{"compound": "ZrV2Al4", "space_group": "I4/mmm", "method": "DFT (r2SCAN)", "maximum local magnetic moment [Bohr magnetons]": 1.51, "magnetic polarization J [T]": 0.00, "absolute DOS spin polarization at E_F [%]": 0.00, "energetic preference for ferromagnetism over the lowest-lying alternative ordering [meV per magnetic atom]": -137}
{"compound": "Sr3FeSi2O8", "space_group": "Pmc21", "method": "r2SCAN+U", "maximum local magnetic moment [Bohr magnetons]": 3.39, "magnetic polarization J [T]": 0.00, "energetic preference for ferromagnetism over the lowest-lying alternative ordering [meV per magnetic atom]": -1}
{"compound": "BMnY", "space_group": "P4/nmm", "method": "DFT (r2SCAN)", "remark": "the magnetic order is undecided", "maximum local magnetic moment [Bohr magnetons]": 2.11, "magnetic polarization J [T]": 0.48, "absolute DOS spin polarization at E_F [%]": 11, "energetic preference for ferromagnetism over the lowest-lying alternative ordering [meV per magnetic atom]": 4}
{"compound": "Ac6P5", "space_group": "C2/m", "method": "DFT (r2SCAN)", "remark": "the magnetic order is undecided", "maximum local magnetic moment [Bohr magnetons]": 0.02, "magnetic polarization J [T]": 0.03, "absolute DOS spin polarization at E_F [%]": 21}
{"compound": "L21 InMnNi2", "method": "DFT (r2SCAN)", "maximum local magnetic moment [Bohr magnetons]": 3.86, "magnetic polarization J [T]": 1.04, "absolute DOS spin polarization at E_F [%]": 59, "energetic preference for ferromagnetism over the lowest-lying alternative ordering [meV per magnetic atom]": 32, "observed": "ordered moment = 3.7 μB (for Mn, 15 K, XMCD), saturation moment per atom = 1.1 μB (powder, ground-state spontaneous magnetisation)"}
{"compound": "zinc-blende CoO", "space_group": "F-43m", "method": "hybrid DFT (HSE06)", "maximum local magnetic moment [Bohr magnetons]": 2.46, "magnetic polarization J [T]": 0.00, "energetic preference for ferromagnetism over the lowest-lying alternative ordering [meV per magnetic atom]": -89, "observed": "CoO (NaCl type): ordered moment = 3.8 μB (for Co, low temperature, type 2 structure, moment 11.5 deg from [001], neutron diffraction)"}
{"compound": "Fe4Ge", "space_group": "I4/m", "method": "DFT (r2SCAN)", "maximum local magnetic moment [Bohr magnetons]": 2.70, "magnetic polarization J [T]": 1.97, "absolute DOS spin polarization at E_F [%]": 34, "energetic preference for ferromagnetism over the lowest-lying alternative ordering [meV per magnetic atom]": 73}
{"compound": "Y5Co2Au", "space_group": "I4/mcm", "method": "DFT (r2SCAN)", "maximum local magnetic moment [Bohr magnetons]": 1.23, "magnetic polarization J [T]": 0.00, "absolute DOS spin polarization at E_F [%]": 0.00, "energetic preference for ferromagnetism over the lowest-lying alternative ordering [meV per magnetic atom]": -32}
{"compound": "EuLu2O4", "space_group": "Pnma", "method": "DFT (r2SCAN)", "remark": "the magnetic order is undecided", "maximum local magnetic moment [Bohr magnetons]": 6.72, "magnetic polarization J [T]": 0.00, "energetic preference for ferromagnetism over the lowest-lying alternative ordering [meV per magnetic atom]": 0.0, "observed": "saturation moment per atom = 1 μB (powder, in a saturating field, 1.8 K, SQUID magnetization to 5 T)"}
{"compound": "Ga5HfMn2", "space_group": "I4/mmm", "method": "DFT (r2SCAN)", "remark": "the magnetic order is undecided", "maximum local magnetic moment [Bohr magnetons]": 3.24, "magnetic polarization J [T]": 0.58, "absolute DOS spin polarization at E_F [%]": 23, "energetic preference for ferromagnetism over the lowest-lying alternative ordering [meV per magnetic atom]": 2}
{"compound": "Al5CoFe4", "space_group": "P4/mmm", "method": "DFT (r2SCAN)", "maximum local magnetic moment [Bohr magnetons]": 2.18, "magnetic polarization J [T]": 0.00, "absolute DOS spin polarization at E_F [%]": 0.00, "energetic preference for ferromagnetism over the lowest-lying alternative ordering [meV per magnetic atom]": -51}
{"compound": "Ti2ZnIn", "space_group": "P4/mmm", "method": "DFT (r2SCAN)", "maximum local magnetic moment [Bohr magnetons]": 0.99, "magnetic polarization J [T]": 0.00, "absolute DOS spin polarization at E_F [%]": 0.00, "energetic preference for ferromagnetism over the lowest-lying alternative ordering [meV per magnetic atom]": -36}
{"compound": "MnO6TeZn", "space_group": "P-31c", "method": "r2SCAN+U", "maximum local magnetic moment [Bohr magnetons]": 2.59, "magnetic polarization J [T]": 0.00, "energetic preference for ferromagnetism over the lowest-lying alternative ordering [meV per magnetic atom]": -2}
{"compound": "Cs4As3", "space_group": "Cmcm", "method": "r2SCAN+rVV10", "maximum local magnetic moment [Bohr magnetons]": 0.12, "magnetic polarization J [T]": 0.00}
{"compound": "Cu2La4O", "space_group": "C2/m", "method": "r2SCAN+rVV10", "remark": "the magnetic order is undecided", "maximum local magnetic moment [Bohr magnetons]": 0.05, "magnetic polarization J [T]": 0.03, "absolute DOS spin polarization at E_F [%]": 17}
{"compound": "Co2O8P2Sr", "space_group": "P-3", "method": "r2SCAN+U", "maximum local magnetic moment [Bohr magnetons]": 2.50, "magnetic polarization J [T]": 0.00, "energetic preference for ferromagnetism over the lowest-lying alternative ordering [meV per magnetic atom]": -2}